EuGe2 (P6/mmm) by PBE => net magnetic moment μ 2.35 μB per atom
PtFe3 (P4/mmm), on the lattice of MnFe3 by PBE => net magnetic moment μ 2.10 μB per atom [lab value: unstrained Fe0.75Pt0.25 (Pm-3m): saturation moment per atom 2.15 μB]
Cd2FeO6, two-dimensional (2D) nanosheet by BLYP (remark: doubtful: the run may have ended in a false, metastable or unconverged electronic or spin state) => net magnetic moment μ 0.27 μB per atom
MgZnCo2F10 (C2) by PBEsol => net magnetic moment μ 0.57 μB per atom